Ir$_4$Al (space group No. 87) / r2SCAN / mean atomic volume: 14.1 Å^3/atom
Mo$_{27}$C (space group No. 139), ISPIN = 1 / r2SCAN / mean atomic volume: 15.4 Å^3/atom
Sr$_7$Cu$_{16}$CrO$_{24}$ (space group No. 8) / r2SCAN / mean atomic volume: 13.0 Å^3/atom
BaYAuSe$_3$ (space group No. 63) / HSE06 / mean atomic volume: 26.9 Å^3/atom
MgMnTiS4 (space group Imma) / r2SCAN / mean atomic volume: 20.0 Å^3/atom
EuAlF$_5$ (space group No. 71) / r2SCAN / mean atomic volume: 15.0 Å^3/atom
molybdenum sesquioxide (space group No. 167) / r2SCAN / mean atomic volume: 10.5 Å^3/atom
pyrite-type MgTe2 (space group Pa-3) / r2SCAN / mean atomic volume: 29.6 Å^3/atom; vs experimental value: volume = 28.89 Å³/atom (diffraction)
Mg$_3$CuGa$_3$ (space group No. 12) / r2SCAN / mean atomic volume: 18.2 Å^3/atom
BaHf$_4$N$_6$ (space group No. 63) / r2SCANh / mean atomic volume: 13.5 Å^3/atom
La$_5$Pt$_2$O$_{12}$ (space group No. 12) / r2SCAN / mean atomic volume: 15.5 Å^3/atom
La2BiN (space group P4/nmm) / r2SCAN / mean atomic volume: 27.9 Å^3/atom
Heusler Ni2ZrGa (space group Fm-3m) / r2SCAN / mean atomic volume: 13.9 Å^3/atom; vs experimental value: volume = 14.21 Å³/atom (diffraction)
ZrRhP (space group No. 62) / r2SCAN+rVV10 / mean atomic volume: 15.2 Å^3/atom
Pt (space group Pm-3m), no spin / r2SCAN / mean atomic volume: 15.6 Å^3/atom; vs experimental value: Pt (Fm-3m): volume = 15.08 Å³/atom (diffraction)
GeSb$_2$Se$_4$ (space group No. 166) / r2SCAN+rVV10 / mean atomic volume: 25.7 Å^3/atom